r2SCAN run on chalcopyrite CaGeN₂ finished: electronic dielectric permittivity εel (r2SCAN meta-GGA) = 5.20
r²SCAN+rVV10 run on rucklidgeite (PbBi₂Te₄) finished: shear modulus of elasticity = 22 GPa, modulus of elasticity = 53 GPa
r2SCAN run on monoclinic Y₁₅NiGe₁₆O₅₆ [Cm, #8] finished: cell volume per atom = 11.0 Å^3/atom
r²SCAN+rVV10 run on rhombohedral Co₃Ga₂Ge₂ [R3̄m, #166] finished: magnetization M = 0.00 μ_B/atom
r2SCAN run on rhombohedral Zn₂Ni₃SbO₈ [R3̄m, #166], (011̄5) slab finished: surface formation energy = 1.50 J/m2
r²SCAN, against HSE06's band edges run on orthorhombic lead zirconate, chromium on the zirconium site (CrZr) finished: donor ionisation energy (EC − ED) = 2.81 eV, defect acceptor level above the valence band edge = 1.22 eV, trap depth of the deepest defect level, relative to the nearest band edge = 1.22 eV
PBEsol run on AlB2-type TiB2 [P6/mmm], (0001) surface finished: surface formation energy = 4.54 J/m2
r2SCAN run on hexagonal Mg₃Pt₃Zn₂ [P6₃/mcm, #193] finished: shear modulus of elasticity = 31 GPa, modulus of elasticity = 84 GPa
r2SCAN run on NbO(PO4) [P4/n] finished: separation between the self-trapped electron level and the bottom of the conduction band = 1.46 eV, self-trapping energy EST for electrons = 0.64 eV, energy level below the CBM of an electron self-trapped on Nb = 1.46 eV
r2SCAN run on monoclinic Sr₂Rh₂Ga [C2/c, #15] finished: crystallographic density Dx = 6.52 g cm⁻³, energy above the convex hull of competing phases = -14 meV atom⁻¹, cohesive energy of the solid = 3.99 eV/atom, density of states at the Fermi level = 0.38 per eV per atom
r2SCAN run on orthorhombic Ca₂Pd₂Bi [Fdd2, #43], neutral calcium-site vacancy (VCa) finished: net magnetic moment of the vacancy supercell relative to the pristine supercell = 0.00 μ_B
r2SCAN run on monoclinic La₇Ga₁₆MoO₃₆ [Cm, #8] finished: ΔHf = -2.52 eV/atom
r²SCAN+rVV10 run on Ag2Al2Te3S [C2], (101) surface finished: surface formation energy = 0.47 J/m2
r2SCAN run on orthorhombic CaPdIn₂ [Cmcm, #63], (010) slab (remark: on (010), nearest to Ca and In) finished: r2SCAN activation energy for dissociation of adsorbed H₂ = 0.45 eV, DFT-r2SCAN reaction barrier for H₂ dissociation starting from the free molecule and clean surface = 0.371 eV, TS energy for H₂ bond scission calculated with the r2SCAN meta-GGA = 0.37 eV
r²SCAN+DMFT at 600 K with a fixed double counting run on orthorhombic MnFeGa [Pnma, #62], double counting: fixed, kelvin: 600 finished: spectral weight on magnetic ions normalised to the total at the poorer edge of the DMFT energy gap, assigned 0 if there is no gap or a broad band sets it = 0.00 %
HSE06 run on orthorhombic strontium orthosilicate [Pnma, #62] finished: calculated bandgap = 5.20 eV
r2SCAN run on orthorhombic YFe₄Ge₂ [Pnnm, #58] finished: shear modulus of elasticity = 66 GPa, modulus of elasticity = 166 GPa
HSE06 run on tetragonal MnIn₃₁O₃₂ [I4mm, #107] finished: calculated bandgap = 1.08 eV
HSE06 run on monoclinic lead metaniobate [C2/c, #15] finished: calculated direct band gap = 4.10 eV, crystallographic density Dx = 6.84 g cm⁻³, energy above the convex hull of competing phases = -5 meV atom⁻¹; vs observed: PbNb2O6 (phase not stated): density = 6.6 g/cm³ (298 K)
r²SCAN+rVV10 run on cubic Ag₆CdCl₈ [Fm3̄m, #225], (100) slab finished: semilocal electron affinity χ = E_vac − EC = 4.10 eV, semilocal IP = 5.71 eV
r²SCAN+rVV10 run on antiperovskite Y₃AlC, (110) slab finished: vacuum work function = 2.40 eV
r2SCAN run on monoclinic Bi₄V₂O₁₁ [P2₁/c, #14] finished: bulk modulus K = 49 GPa
r2SCAN run on rhombohedral Mg₁₇Zn₉RuO₂₇ [R3m, #160] finished: calculated bandgap = 1.57 eV
r2SCAN run on Mn3Co [Cmcm], neutral Co vacancy, Co-rich finished: E_f = 1.92 eV
r2SCAN run on orthorhombic Mo₃Ir₅ [Amm2, #38] finished: cell volume per atom = 14.6 Å^3/atom
r2SCAN run on orthorhombic MgAl₂SiN₄ [Pmn2₁, #31], (110) slab finished: surface formation energy = 2.14 J/m2
r2SCAN run on trigonal Sc₂N [P3̄m1, #164], (0001) slab finished: vacuum work function = 3.70 eV
r2SCAN run on ilmenite cobalt titanate finished: largest site-resolved magnetic moment = 2.53 μ_B, magnetization = 0.00 T, energy by which FM order is favored over the best competing order = -5 meV per magnetic atom; vs observed: ordered moment = 3.08 μB (for Co, at 1.5 K, by neutron diffraction, on a powder)
r2SCAN run on cubic Hf₈N₇ [Fm3̄m, #225], NM calculation finished: crystallographic density Dx = 13.70 g cm⁻³, cohesive energy of the solid = 7.40 eV/atom, density of states at the Fermi level = 0.382 per eV per atom
r2SCAN run on tetragonal Nb₅V₂ [I4/mmm, #139], (110) slab finished: oxygen adsorption energy calculated with the r²SCAN functional = -2.64 eV
r2SCAN run on orthorhombic Fe₅Ga₃Ge₂ [Cmcm, #63] finished: largest site-resolved magnetic moment = 2.51 μ_B, magnetization = 0.00 T, absolute DOS spin polarization at EF = 0.00 %, energy by which FM order is favored over the best competing order = -13 meV per magnetic atom
HSE06 run on trigonal LaNb₇O₁₉ [P321, #150] finished: calculated bandgap = 3.60 eV